First-principles data

Crystal & Space group & Case & Functional & Remark & Result & experimental value \\
\hline
rhombohedral In$_{4}$BP$_{5}$ & R3m & - & hybrid DFT (HSE06) & doubtful & theoretical energy gap 0.4 eV & - \\
KNaLi2Be4Sb4 & C2/m & - & hybrid DFT (HSE06) & - & theoretical energy gap 1.2 eV & - \\
ordered VS0.5Se0.5Te & R3m & - & rVV10 & - & electronic density of states near the Fermi level (within about 0.2 eV) 0.545 states/eV per atom; DOS spin polarization near E$_{F}$ -62.75 %; maximum site-projected spin moment 0.864 μB & - \\
YCuP2 & I-4m2 & - & DFT (r2SCAN) & - & bulk resistivity at room temperature 87 μΩ-cm & - \\
Ge5Si3C6 & Cm & - & PET-MAD-S 1.6 (machine-learned potential) & - & Debye temperature (elastic) 680.1 K & - \\
cubic MgCu$_{2}$Zn & Fm-3m & - & DFT (LDA) & - & C$_{44}$ 85.12 GPa; isotropic Poisson ratio (VRH) 0.344 & - \\
rock-salt TiC & Fm-3m & +1.5% uniaxial strain along [110] & hybrid DFT (HSE06) & - & theoretical energy gap 0.0 eV & - \\
Li2TaBiO6 & R3 & +1.5% biaxial strain in the (0001) plane, other dimensions held & DFT-PBEsol & - & low-frequency dielectric constant 35 & - \\
monoclinic GeSi$_{3}$ & P2/m & biaxial ε$_{∥}$ = -1.5%, (010) plane & GFN1-xTB (tight binding) & - & strain energy 5.158 meV/atom; mean biaxial stress (tension positive) -2.451 GPa & - \\
Mg3Cu2In & P4/mmm & +0.75% biaxial strain in the (001) plane & hybrid DFT (HSE06) & doubtful: this method may have relaxed the cell to another structure than the given one & lowest optical phonon frequency at Γ (imaginary shown as negative) 65.94 1/cm & - \\
BaCaAg2Sn2 & Imm2 & -0.75% biaxial strain in the (100) plane & r2SCAN+SOC & - & electronic density of states near the Fermi level (within about 0.2 eV) 0.269 states/eV per atom; strain energy 0.762 meV/atom; mean biaxial stress (tension positive) -0.594 GPa & - \\
tetragonal Ag$_{2}$InBS$_{4}$ & I-4 & - & DFT (r2SCAN) & - & ΔH$_{f}$ -0.5 eV/atom & - \\
tetragonal Ba$_{3}$Sc$_{2}$Cu$_{2}$O$_{5}$S$_{2}$ & I4/mmm & - & r2SCAN50 & - & theoretical energy gap 5.9 eV & band gap 3.24 eV (powder, diffuse reflectance) \\
alpha-B & R-3m & at 5 GPa & DFT (r2SCAN) & - & C$_{33}$ 661.0 GPa; C$_{44}$ 225.7 GPa; isotropic Poisson ratio (VRH) 0.143; polycrystalline P-wave velocity 14.41 km/s; speed of sound (shear waves, polycrystal) 9.304 km/s; Debye temperature (elastic) 1584 K & B (phase not stated) at ambient pressure: Poisson's ratio 0.089, longitudinal speed of sound 13.9 km/s, transverse speed of sound 9 km/s; B (β-rhombohedral, R-3m) at ambient pressure: Debye temperature 1220 K (100 K) \\
hexagonal CaRh$_{3}$SnGe & P-6m2 & - & DFT-PBEsol & - & C$_{44}$ 75.17 GPa; isotropic Poisson ratio (VRH) 0.297; polycrystalline P-wave velocity 5.226 km/s; speed of sound (shear waves, polycrystal) 2.809 km/s; Debye temperature (elastic) 355.4 K & - \\
tetragonal TiRuNiAl & P4mm & - & DFT (r2SCAN) & - & density ρ 7.320 g/cm³; average nearest-neighbor distance 2.567 Å; lattice parameter a 3.049 Å; lattice parameter c 5.724 Å; ⟨d$_{NN}$⟩ (Ti site, 14-fold coordination) 2.761 Å & - \\
Ga4GeSb2Te & I-42m & - & r2SCAN+D3(BJ) & doubtful & effective mass of electrons 0.04 mₑ & - \\
monoclinic CoAs$_{2}$ & P2$_{1}$/c & - & DFT-PBEsol & - & lowest optical phonon frequency at Γ (imaginary shown as negative) 101.5 1/cm; κ$_{l}$,avg (300 K) 26.97 W/m·K; orientation-averaged phonon thermal conductivity at 300 K for isotopically pure material 26.97 W/m·K & thermal conductivity 11.7 W/(m K) (polycrystal, 300 K, total thermal conductivity) \\
trigonal Ga$_{5}$Al$_{3}$P$_{8}$ & P3m1 & - & EV93 & - & theoretical energy gap 2.0 eV & - \\
Sr2HfSe4 & I4/mmm & on the lattice of Ba2HfSe4 & DFT-PBEsol & without LO-TO splitting & maximum zone-center phonon frequency (no LO-TO splitting) 246 1/cm & - \\
hexagonal YAg & P6$_{3}$/mmc & - & MACE-MPA-0 (machine-learned potential) & - & C$_{11}$ 48.02 GPa; C$_{12}$ 53.38 GPa; C$_{13}$ 50.06 GPa; C$_{33}$ 74.62 GPa; C$_{44}$ 38.75 GPa & - \\
tetragonal K$_{2}$TlVSe$_{4}$ & I-42m & uniaxially strained by -1% along [001] & DFT-PBEsol & - & lowest optical phonon frequency at Γ (imaginary shown as negative) 41.74 1/cm & - \\
LiCaScF6 & P-6 & - & RPA@r2SCAN & - & ΔH$_{f}$ -3.9 eV/atom & - \\
tetragonal PdAu$_{2}$In & P4/mmm & - & PBEsol+DMFT & - & largest screened d-shell local moment in the paramagnetic phase 0.013 μB; largest instantaneous d-shell magnetic moment 0.644 μB; quasiparticle mass enhancement 1.010 & - \\